Computed values

Q: What does DFT (PBEsol) give for Ge3Sn3N8 (Pm)?
A: The mean distance from the Sn site to its 4 nearest neighbours is 2.019 Å.

Q: What does r2SCANh give for BiIn3O6 (R3)?
A: The calculated smallest direct gap is 3.366 eV.

Q: What does r2SCAN meta-GGA give for kesterite Cu2ZnSnS4?
A: The lattice constant a is 5.412 Å, the lattice constant c is 10.82 Å, the density is 4.604 g/cm³, the mean distance to the nearest neighbour is 2.322 Å, the shortest distance from Sn to its first shell of neighbours is 2.437 Å and the longest distance from Sn to its first shell of neighbours is 2.437 Å.
Experiment gives it a = 5.428, c = 10.864 Å (kesterite, powder, stoichiometric, quenched from 750 C, neutron diffraction) and a density of 4.49 g/cm³ (tetragonal).

Q: What does PET-MAD-S 1.6 (machine-learned potential) give for Mg2MoP2F (P-6m2)?
A: The bulk modulus is 88 GPa.

Q: What does DFT (PBEsol) give for SrHfO3 (Pnma) (+2.4% biaxial strain in the (001) plane)?
A: The volume is 13.9 Å³ per atom.

Task: estimate the DFT (PBEsol) result for W3Ge2Si4 (C2/m) (+1.5% shear strain between [001] and [010]).
Answer: mean distance to the nearest neighbour 2.597 Å, shortest distance from Si to its first shell of neighbours 2.582 Å and longest distance from Si to its first shell of neighbours 2.686 Å

Task: estimate the DFT (PBEsol) result for Cd3Hg3Se2Te4 (P3m1).
Answer: bulk modulus 44 GPa

Q: What does DFT (PBEsol) give for InAlO3 (R32) (+0.75% uniaxial strain along [0001])?
A: The mean transverse strain is -0.171 %.

Q: What does DFT (PBE) give for CoPd3Si8 (Cmmm) (on the lattice of CoNi3Si8)?
A: The density of states within about 0.4 eV of the Fermi level is 0.155 states/eV per atom.

Task: estimate the DFT-LDA result for InGaAl2N4 (I-4) (at 10 GPa).
Answer: calculated smallest direct gap 2.433 eV

Q: What does DFT (PBEsol) give for K2CdZnSb2 (P-6m2) (remark: doubtful: the k-mesh, or the interpolation on it, may be too coarse)?
A: The transverse speed of sound in a polycrystal is 1.769 km/s and the elastic Debye temperature is 184.1 K.

Task: estimate the DFT (PBE) result for Fe7PtPd6 (P4/mmm).
Answer: density of states within about 0.4 eV of the Fermi level 0.718 states/eV per atom, spin polarisation near the Fermi level -57.15 % and largest spin moment on one atom 2.892 μB

Q: What does DFT (PBEsol) give for Ag3CuNi2Sn2 (Pm)?
A: The volume is 15.4 Å³ per atom.

Task: estimate the DFT (PBEsol) result for γ-Si3N4 (Fd-3m) (+1.6% biaxial strain in the (001) plane, other dimensions held).
Answer: mean in-plane stress, positive in tension 10.79 GPa

Task: estimate the MACE-MPA-0 (machine-learned potential) result for BeCdZnS3 (P3m1).
Answer: volume 20.1 Å³ per atom

Task: estimate the PET-MAD-S 1.6 (machine-learned potential) result for Sc2GaN3 (C2/m) (-3% uniaxial strain along [100], other dimensions held).
Answer: energy relative to the unstrained cell 13.83 meV/atom and uniaxial stress, positive in tension -14.12 GPa

Q: What does PET-OMat-S (machine-learned potential) give for zinc-blende MnN (F-43m) (-2% biaxial strain in the (110) plane)?
A: The lowest optical phonon at the zone centre (negative if imaginary) is 556.6 cm⁻¹.

Task: estimate the DFT (PBEsol) result for HfTiGe2 (Pmma) (+3% biaxial strain in the (001) plane) (remark: doubtful).
Answer: energy relative to the unstrained cell 17.59 meV/atom

Q: What does DFT (PBEsol) give for Ga3AlN4 (Pm) (-1.5% biaxial strain in the (001) plane)?
A: The longest distance from Ga to its first shell of neighbours is 1.952 Å and the strain normal to the (001) plane is 1.000 %.

Q: What does rVV10 give for Sn3GeO4 (Cm) (at 2 GPa)?
A: The lattice constant a is 4.969 Å, the lattice constant c is 11.53 Å, the density is 6.112 g/cm³, the mean distance to the nearest neighbour is 2.096 Å, the longest distance from Ge to its first shell of neighbours is 1.973 Å and the change in volume is -6.324 %.

Q: What does DFT (PBEsol) give for Ag2NiSn (Fm-3m)?
A: The formation energy is 0.15 eV per atom.

Task: estimate the vdW-DF-cx result for 1T-PtSe2 (P-3m1).
Answer: volume 20.8 Å³ per atom
Experiment gives it a volume of 20.18 Å³/atom (diffraction).

Task: estimate the DFT-LDA result for Au2BiGaO4 (P-3m1).
Answer: volume 14.1 Å³ per atom

Task: estimate the r2SCAN meta-GGA result for elpasolite Cs2LiLaCl6 (+0.75% shear strain between [001] and [110]).
Answer: static dielectric constant 10.0